Computed values

S in P3<sub>1</sub>21 | DFT-PBE (remark: doubtful: it relaxed to a cell whose proportions differ from the given one's by over 8%) | calculated smallest direct gap 2.485 eV
Ga<sub>2</sub>AlAs<sub>3</sub> in P3m1, (0001)-plane biaxial strain: +0.8% | DFT (r2SCAN) | calculated smallest direct gap 1.088 eV
4H-ZnS, (0001)-plane biaxial strain: +1.6% | DFT-PBE | calculated smallest direct gap 1.901 eV [observed: unstrained ZnS (4H, P63mc): band gap 3.85 eV]
AlAs | GW (G0W0@PBEsol) | calculated smallest direct gap 2.893 eV [observed: smallest direct gap 3.1 eV]
Al2PAs in P3m1, at 1 GPa | HSE06@PBE | calculated smallest direct gap 2.581 eV
ordered Mg<sub>0.5</sub>Zn<sub>0.5</sub>F<sub>2</sub> in Cmmm, +4.5% [010]/[001] shear strain | GW (G0W0@PBE) | calculated smallest direct gap 8.837 eV
ordered Si<sub>0.375</sub>Ge<sub>0.625</sub> in P-43m | DFT (r2SCAN) | calculated smallest direct gap 0.732 eV
GeTiO<sub>4</sub> in F-43m, (001)-plane biaxial strain: -3% | DFT (LDA) | calculated smallest direct gap 4.183 eV
matlockite-type SrFBr | GW (G0W0@PBE) | calculated smallest direct gap 7.691 eV
rhombohedral GeBiSbTe₄ in R3̄m, under uniaxial strain of -1% in the [11̄00] direction | rVV10 | calculated smallest direct gap 0.396 eV [observed: unstrained GeBiSbTe4 (trigonal, R-3m): band gap 0.2 eV]
stishovite (SiO<sub>2</sub>) in P4<sub>2</sub>/mnm | DFT-PBE | calculated smallest direct gap 5.013 eV [observed: optical gap 8.75 eV (single crystal, 290 K, optical absorption threshold)]
rocksalt CsCl | GW (G0W0@PBE) | calculated smallest direct gap 7.565 eV [observed: CsCl (CsCl type, Pm-3m): band gap 8.3 eV (mostly low-temperature values)]
hexagonal GeSb<sub>4</sub>Te<sub>7</sub> in P-3m1, (0001)-plane biaxial strain: +2% | rVV10 (remark: doubtful: the gap is so narrow that the bands may be crossed or inverted) | calculated smallest direct gap 0.082 eV
B<sub>6</sub>P in R-3m, pressurized to 6 GPa | HSE06@PBE (remark: doubtful: the step to a band edge, which was taken from another method's bands, may not hold here) | calculated smallest direct gap 3.541 eV
anti-CdCl2-type Cs<sub>2</sub>O, (0001)-plane biaxial strain: -1.2% | DFT-PBEsol | calculated smallest direct gap 1.491 eV [observed: unstrained Cs2O (R-3m): smallest direct gap 2.2 eV (powder, 4.2 K, optical absorption)]
BiSbI<sub>6</sub>, nanosheet, biaxial in-plane strain ε = +0.8% | WC | calculated smallest direct gap 2.449 eV
SnZrGe2Si2N8 in Pm, +3% biaxial strain in the (010) plane | r2SCANh | calculated smallest direct gap 2.461 eV
Pb<sub>3</sub>Zn<sub>2</sub>S<sub>3</sub>Se<sub>2</sub> in Cm, lattice parameters set to Cd<sub>3</sub>Zn<sub>2</sub>S<sub>3</sub>Se<sub>2</sub> values | DFT (r2SCAN) | calculated smallest direct gap 1.367 eV
Pb<sub>3</sub>CdSe<sub>4</sub> in C2/m, (100)-plane biaxial strain: +3%, cell clamped out of plane | WC | calculated smallest direct gap 0.908 eV
YScInN3 in Imm2 | DFT-PBE | calculated smallest direct gap 1.537 eV
Mg<sub>2</sub>Cd<sub>3</sub>Zn<sub>3</sub>O<sub>8</sub> in P3m1, (11-20)-plane biaxial strain: +2.4% | HSE06@PBE | calculated smallest direct gap 1.605 eV
ordered Ge<sub>0.25</sub>Si<sub>0.75</sub> in P-4m2, (100)-plane biaxial strain: +3%, cell clamped out of plane | GW (G0W0@PBEsol) | calculated smallest direct gap 0.950 eV
GaAlAs2 in P3m1 | GW (G0W0@PBE) | calculated smallest direct gap 1.305 eV
InGa3Se2S2 in P3m1 | GW (G0W0@PBE) | calculated smallest direct gap 1.853 eV
In<sub>2</sub>Ge<sub>2</sub>O<sub>7</sub> in Fd-3m, -1.2% uniaxial strain parallel to [111] | HSE06@PBE | calculated smallest direct gap 2.766 eV [observed: unstrained In2Ge2O7 (C2/m): band gap 4.43 eV]
InGa<sub>3</sub>Al<sub>2</sub>N<sub>6</sub> in P3m1, (0001)-plane biaxial strain: +2.4% | DFT-PBE | calculated smallest direct gap 0.963 eV
HfGeSi<sub>2</sub>O<sub>8</sub> in I-4m2, (001)-plane biaxial strain: +1.6%, cell clamped out of plane | PBE0@PBE | calculated smallest direct gap 3.307 eV
SrPbF4 in P4/mmm | hybrid DFT (HSE06) | calculated smallest direct gap 6.462 eV
Na3TaNb2O9 in P-3m1, +2% biaxial strain in the (0001) plane | HSE06@PBE | calculated smallest direct gap 3.753 eV
NaYC<sub>2</sub>O<sub>6</sub> in C2, -1.6% uniaxial strain parallel to [100] | HSE06@PBE | calculated smallest direct gap 6.856 eV
rocksalt RbH, (001)-plane biaxial strain: -0.75% | GW (G0W0@PBE) | calculated smallest direct gap 5.106 eV [observed: unstrained RbH (Fm-3m): band gap 4.91 eV (powder, optical transmission)]
Zn2GeSiN4 in P21, +3% biaxial strain in the (001) plane | HSE06@PBE | calculated smallest direct gap 3.654 eV